Computed values

HSE gives ZrAuAl (#216) a theoretical E$_{gap}$ of 0.90 eV.

SCAN gives TiMnRhGe (#216) a CBM effective mass of 3.26 m0.

SCAN+rVV10 gives wolframite-type MgMoO$_{4}$ (#13) (external pressure of 6 GPa) a cell volume per atom of 10.3 A^3/atom. In experiments on MgMoO4 (C2/m) at ambient pressure, the volume is 13.23 Å³/atom (293 K, diffraction).

HSEsol gives GeSnS$_{2}$ (#12) a cell volume per atom of 21.6 A^3/atom.